Calculated properties

Calculations on CoIr intermetallic [#156] with r2SCAN yield a calculated E_gap of 0.00 eV. Calculations on LiHS [#26] with PBEsol yield a static k value of 5.3. With optB88-vdW, we obtain for iridium rhodium silicide (IrRhSi₂) [#11] ((010) in-plane biaxial strain of +0.5%) a calculated E_gap of 0.00 eV. Calculations on SnSTe [P2/m] with SCAN+rVV10 yield a calculated E_gap of 0.00 eV. With HSE06, we obtain for ZrGa12 [Fm-3m] a ΔH_f of 0.29 eV/atom. With PET-OMat-S (machine-learned potential), we obtain for Cu₃AsS₄ [#42] a V/N of 18.6 Å³ per atom. Experiment gives Cu3AsS4 (Pmn21) a volume of 18.27 Å³/atom (diffraction). Calculations on LuAuSi [P-6m2] (+2.25% uniaxial strain along [0001]) with PBEsol yield a V/N of 18.9 Å³ per atom. Experiment gives unstrained LuAuSi (P-6m2) a volume of 18.79 Å³/atom (diffraction). With LDA, we obtain for Co₄Al₂Si₃Ge [#8] (at p = 5 GPa) a density of states N(E) averaged over approximately E_F ± 0.2 eV of 0.290 states/eV per atom. With r2SCAN, we obtain for magnesium manganese oxide (MgMn₂O₃) [#12] a net magnetization of 1.67 μB/atom. Calculations on TaAg3Al2 [P63/mmc] with PBEsol yield a bulk modulus of 129 GPa. Calculations on PdAg₆ intermetallic [#166] with PET-OMat-S (machine-learned potential) yield a V/N of 17.5 Å³ per atom. Calculations on Y₃Pt₂Ni₃ intermetallic [#189] (at the lattice parameters of Y₃Pt₂Au₃) with TPSS yield a calculated E_gap of 0.00 eV. Calculations on PuGa intermetallic [#139] (+1.5% axial strain in the [110] direction) with SevenNet-0 (machine-learned potential) (remark: doubtful) yield a V/N of 22.8 Å³ per atom. Calculations on B3 BeTe (-1.2% axial strain in the [110] direction) with r2SCAN yield a V/N of 22.5 Å³ per atom. Calculations on Cu₂HgPbSe₂Te₂ [#5] with MACE-MPA-0 (machine-learned potential) yield an arithmetic mean of the Voigt and Reuss shear moduli of 10.47 GPa, a Hill-averaged Young's modulus of 28.87 GPa, a ν_H of 0.379, a longitudinal wave velocity of the polycrystalline aggregate of 2.828 km/s, an isotropic aggregate V_S of 1.247 km/s and a Debye temperature from elastic constants of 136.0 K. Calculations on Co₆PtPd intermetallic [#123] (+2.4% axial strain in the [110] direction) with LDA yield a density of states N(E) averaged over approximately E_F ± 0.2 eV of 1.167 states/eV per atom, a spin polarization near the Fermi level of -71.42 % and a maximum local spin moment of 1.821 Bohr magnetons.